DFT results

formula & symmetry & case & theory & remark & result & experiment \\
\hline
(10-10) FePd surface & P6_3/mmc & film 6.9 angstroms in thickness & DFT (PBEsol) & - & mean density of states in a window of roughly ±0.2 eV centred on EF 0.841 states/eV per atom; spin polarisation near the Fermi level -65.14 %; largest local spin magnetic moment μ_spin 3.012 μB & - \\
TaWN2 & Pmm2 & substitutional Sb impurity at the W site (Sb_W), Sb doping level: 25% & WC & - & mean density of states in a window of roughly ±0.4 eV centred on EF 0.334 states/eV per atom & - \\
(110) KNaLi2Te2 surface & Pmma & film 4.6 angstroms in thickness & DFT (PBEsol) & - & ⟨dNN⟩ 2.815 Å; slab thickness between the outermost nuclei 3.068 Å; smallest interatomic separation 2.654 Å & - \\
(001) CoB surface & Pnma & film 7.8 angstroms in thickness & DFT (PBEsol) & - & surface formation energy 3.61 J/m² & - \\
In2SeS & R3m & 2D form, 1-layer & PBE0@PBE & - & computed smallest valence-to-conduction band gap at the same k-point 3.228 eV & - \\
Cd2In3AlO8 & R-3m & - & DFT (PBEsol) & - & formation energy per atom -1.76 eV atom⁻¹ & - \\
VTiTaC3 & I4mm & - & DFT (PBEsol) & - & mean density of states in a window of roughly ±0.2 eV centred on EF 0.431 states/eV per atom & - \\
Ga3AlO6 & R3 & - & HSE06@PBE & - & computed maximum bandgap in the neighbourhood of the Fermi energy 4.668 eV; computed energy gap between occupied and unoccupied states 4.668 eV & Al0.5Ga1.5O3 (alloy, monoclinic beta, C2/m): band gap 5.15 eV (film, XPS energy loss onset) \\
(010) ZnSnAsP surface & Cc & film 4.1 angstroms in thickness & DFT (LDA) & - & CBM depth below vacuum 4.48 eV & - \\
monoclinic HfO2 & - & neutral O-site vacancy (V_O) (3-fold site), 24-atom simulation cell, Hf-rich chemical potentials & DFT (PBE) & - & defect formation enthalpy ΔHf 1.13 eV & - \\
GeSb2Se4 & R3m & 2D form, 1-layer & hybrid DFT (HSE06) & doubtful & CBM depth below vacuum 4.69 eV & - \\
alpha-ThSi2-type LaSi2 & - & neutral Si-site vacancy (V_Si), calculated in a cell of 30 atoms & DFT (r2SCAN) & - & mean density of states in a window of roughly ±0.4 eV centred on EF 0.408 states/eV per atom & - \\
(010) FeNiB2 surface & Pmn2_1 & film 10.1 angstroms in thickness & DFT (LDA) & doubtful & work function φ 4.79 eV & - \\
K & Im-3m & (110) surface, 14.9 Å film & DFT (PBE) & - & ⟨dNN⟩ 4.521 Å; slab thickness between the outermost nuclei 11.10 Å; smallest interatomic separation 4.521 Å & - \\
CdTiCl6 & - & 2D form & DFT (PBE) & - & IP 7.86 eV & - \\
(11-20) Li2CdSiGe2 surface & R3m & film 8.7 angstroms in thickness & PET-OMat-S (machine-learned potential) & - & surface formation energy 0.42 J/m² & - \\
BaSrTi2O6 & Fm-3m & - & hybrid DFT (HSE06) & doubtful: it includes the strain energy of another functional's geometry & mixing enthalpy with respect to I4/mcm SrTiO3 and I4/mcm BaTiO3 6.553 meV per atom & - \\
(010) Al3PAsSb surface & Imm2 & film 4.1 angstroms in thickness & DFT (PBE) & - & ⟨dNN⟩ 2.414 Å; slab thickness between the outermost nuclei 3.940 Å; smallest interatomic separation 2.298 Å & - \\
H2P2ZrO6 & P-3m1 & 2D form, 2 monolayers & DFT (r2SCAN) & - & CBM depth below vacuum 1.99 eV & - \\
(0001) Li5Sn2 surface & R-3m & film 13.2 angstroms in thickness & PET-OMAD-S (machine-learned potential) & - & surface formation energy 0.78 J/m² & - \\
WTiS2Te2 & P-6m2 & neutral Te antisite on the Ti site (Te_Ti), calculated in a cell of 24 atoms & PBE+D3(BJ) & - & mean density of states in a window of roughly ±0.4 eV centred on EF 0.363 states/eV per atom & - \\
CrMn3Te4 & P-3m1 & (10-10) surface, 3.6 Å film & DFT (PBE) & not the ground state & magnetization M 1.96 μ_B/atom & - \\
K2TaNbO6 & P4mm & - & DFT (PBE) & - & formation energy per atom -2.62 eV atom⁻¹ & - \\
(11-20) InGaZnO4 surface & R3m & film 8.2 angstroms in thickness & DFT (PBEsol) & doubtful: it includes the strain energy of another functional's geometry & surface formation energy 1.11 J/m² & - \\
ZnCdTe2 & P-4m2 & - & vdW-DF-cx & - & average volume per atom 32.0 Å³ per atom & - \\
GaVC2 & P6_3mc & - & PW91 & doubtful & mean electronic dielectric constant ε∞ 19.53; long-wavelength refractive index n∞ averaged over polarisation directions 4.420 & - \\
NaAsH6 & R-3m & - & PET-OMat-S (machine-learned potential) & - & average volume per atom 9.7 Å³ per atom & - \\
Mn2SeTe & R3m & - & DFT (PBEsol) & not the ground state; without LO-TO splitting & ω_max(Γ) 224 cm-1 & - \\
(010) InGa4P3As2 surface & Cm & film 5.9 angstroms in thickness & PET-OMAD-S (machine-learned potential) & - & surface formation energy 0.75 J/m² & - \\
RuOs3 & Imm2 & - & PW91 & - & mean density of states in a window of roughly ±0.4 eV centred on EF 0.678 states/eV per atom & - \\
(010) ScGaAlN3 surface & Imm2 & film 6.6 angstroms in thickness & HSEsol & - & computed smallest valence-to-conduction band gap at the same k-point 3.034 eV & - \\
SnGe2Si5 & Pm & - & DFT (PBE) & - & formation energy per atom 0.07 eV atom⁻¹ & - \\